Cl on O's site in amorphous In-Ga-Zn oxide (In:Ga:Zn = 3:1:1), at an O site originally bonded to In at 2.10 Å, In at 2.18 Å, In at 2.23 Å, In at 2.40 Å, Fermi level at the conduction band minimum, against ½Cl2 and ½O2; HISS (remark: a learned potential made the glass; not checked against measurements; one site in one model); ΔE<sub>f</sub> (charge +1): 1.64 eV
L21 AlNbRu<sub>2</sub>; DFT-PBEsol; lattice parameter a: 6.125 Å [expt.: a = 6.15 Å (295 K, powder X-ray diffraction)]